{"compound": "SnGe2O6", "space_group": "P-31m", "method": "r²SCAN", "volumetric mass density [g/cm³]": 6.57, "energy above the convex hull of competing phases [meV atom⁻¹]": 21, "energy of cohesion [eV/atom]": 4.93}
{"compound": "MgInGaTe4", "space_group": "I-4", "system": "start: r²SCAN", "method": "G0W0@r2SCAN", "minimum direct gap from r²SCAN-based G₀W₀ [eV]": 1.81, "r2SCAN-based G0W0 direct–fundamental gap difference [eV]": 0.00}
{"compound": "YZrN2", "space_group": "I4_1/amd", "method": "r²SCAN", "ω_log [meV]": 31.1, "λL (clean limit, r2SCAN) [nm]": 42, "coherence length ξ of the defect-free superconductor calculated with the r2SCAN functional [nm]": 112, "superconducting gap variation over the Fermi surface (r2SCAN) [%]": 37, "λep⟨(ħω)²⟩ with the r²SCAN functional [meV²]": 925}
{"compound": "LaIrSiN", "space_group": "P4/nmm", "method": "r²SCAN", "formation energy per atom [eV/atom]": -1.40}
{"compound": "Li2InSn4", "space_group": "P4/mbm", "method": "r²SCAN", "resistivity ρ at 300 K [uOhm cm]": 17.8}
{"compound": "KVO3", "space_group": "Pbcm", "observed": "band gap 3.1 eV (powder, 295 K, diffuse reflectance)", "method": "r²SCAN", "theoretical minimum direct band gap [eV]": 3.46}
{"compound": "rock-salt LaP", "space_group": "Fm-3m", "method": "HSE", "theoretical minimum direct band gap [eV]": 0.53}
{"compound": "Y3ThC4Cl4", "space_group": "Cm", "method": "r2SCAN+rVV10", "volumetric mass density [g/cm³]": 4.71, "energy above the convex hull of competing phases [meV atom⁻¹]": 34, "energy of cohesion [eV/atom]": 6.13, "DOS at the Fermi level [per eV per atom]": 0.24}
{"compound": "YCuSe2", "space_group": "P3m1", "method": "a calculation of effective masses (r2SCAN on HSE06's structure, without spin-orbit coupling)", "hole effective mass in the lightest direction [m_e]": 0.62, "largest principal effective mass of holes [m_e]": 0.98, "splitting between the top two valence bands at the VBM [eV]": 0.00, "smallest splitting between the lowest and next conduction bands near the conduction band minimum [eV]": 1.82, "minimum splitting between the top two valence bands near the VBM [eV]": 0.00}
{"compound": "BaCa(CO3)2", "space_group": "R-3", "observed": "BaCa(CO3)2 (P21): volume 13.45 Å³/atom (diffraction)", "method": "r²SCAN", "mean atomic volume [Å³/atom]": 14.2}
{"compound": "cubic antiperovskite Ba3BiN", "method": "r2SCAN+rVV10", "volumetric mass density [g/cm³]": 6.30, "energy above the convex hull of competing phases [meV atom⁻¹]": 62, "energy of cohesion [eV/atom]": 3.83}
{"compound": "Cs2AgPdI5", "space_group": "P4/mmm", "method": "r2SCAN+rVV10", "electron effective mass m* [m_e]": 0.23}
{"compound": "Zr2PH2", "space_group": "P-3m1", "method": "PBEsol with the coupling to phonons", "Sommerfeld coefficient [mJ/(mol K²)]": 5.34}
{"compound": "BiSeBr", "space_group": "P3m1", "method": "r2SCAN+rVV10", "net magnetic moment μ [Bohr magnetons per atom]": 0.00}
{"compound": "PaOs2", "space_group": "Fd-3m", "method": "r²SCAN", "mean atomic volume [Å³/atom]": 17.9}
{"compound": "CsAl2OF5", "space_group": "I41md", "method": "HSE", "theoretical minimum direct band gap [eV]": 7.07, "volumetric mass density [g/cm³]": 4.18}
{"compound": "wurtzite LiF", "method": "r²SCAN", "net magnetic moment μ [Bohr magnetons per atom]": 0.00}
{"compound": "Ba2YAgO5", "space_group": "P4/mmm", "method": "r²SCAN", "volumetric mass density [g/cm³]": 6.04, "energy above the convex hull of competing phases [meV atom⁻¹]": 8, "energy of cohesion [eV/atom]": 5.26}
{"compound": "LiGa", "space_group": "P4/mmm", "observed": "LiGa (Fd-3m): volume 14.67 Å³/atom (diffraction)", "method": "r²SCAN", "mean atomic volume [Å³/atom]": 15.4}
{"compound": "K2TeS2", "space_group": "Cmc2_1", "method": "an optimally tuned hybrid (PBE-based)", "tuned fraction of short-range exact exchange [%]": 30.3, "spread Ω of the Wannier function used in the optimal tuning [Å²]": 5.28}
{"compound": "TmHg2Zn", "space_group": "Fm-3m", "method": "GGA-PBEsol", "mean atomic volume [Å³/atom]": 20.1}
{"compound": "CdSiAs2", "space_group": "P-4m2", "observed": "CdSiAs2 (I-42d): band gap 1.6 eV", "method": "HSE", "theoretical band-gap energy [eV]": 0.31}
{"compound": "Sc2MoB6", "space_group": "P6/mmm", "method": "GGA-PBEsol", "theoretical band-gap energy [eV]": 0.00}
{"compound": "Sr3Cu2(CN2)N2", "space_group": "C2", "method": "r²SCAN", "formation energy per atom [eV/atom]": -0.68}
{"compound": "Rb2Ca2W3O12", "space_group": "P2_12_12_1", "method": "r²SCAN", "theoretical band-gap energy [eV]": 5.42}
{"compound": "TiSi11N16", "space_group": "P-4", "method": "r²SCAN", "formation energy per atom [eV/atom]": -1.19}
{"compound": "Hf2PI2", "space_group": "R-3m", "method": "optB86b-vdW", "mean atomic volume [Å³/atom]": 25.9}
{"compound": "CaNiAs", "space_group": "P-6m2", "system": "(10-11) surface", "method": "RPBE", "E_ads(H) from RPBE [eV]": -0.52}
{"compound": "MgTiF6", "space_group": "R-3", "method": "r2SCAN with independent particles and HSE06's gap, at long wavelengths", "independent-particle birefringence Δn in the long-wavelength limit": 0.001, "index of refraction n(λ → ∞) at the independent-particle level": 1.50}
{"compound": "Ba2HfTiO6", "space_group": "Fm-3m", "method": "r2SCAN with independent particles and HSE06's gap, at long wavelengths", "independent-particle birefringence Δn in the long-wavelength limit": 0.000, "index of refraction n(λ → ∞) at the independent-particle level": 2.14}
{"compound": "CdSb2S3I2", "space_group": "C2/m", "method": "r2SCAN+D4", "minimum splitting between the top two valence bands near the VBM [eV]": 0.05, "hole effective mass in the lightest direction [m_e]": 0.30, "splitting between the top two valence bands at the VBM [eV]": 0.25, "in-plane electron mass anisotropy m*_max/m*_min": 13.5, "minimum in-plane me* [m_e]": 0.17}
{"compound": "Li2SnSb", "space_group": "Fm-3m", "method": "r²SCAN", "volumetric mass density [g/cm³]": 5.07, "energy above the convex hull of competing phases [meV atom⁻¹]": 154, "energy of cohesion [eV/atom]": 2.58, "DOS at the Fermi level [per eV per atom]": 0.36}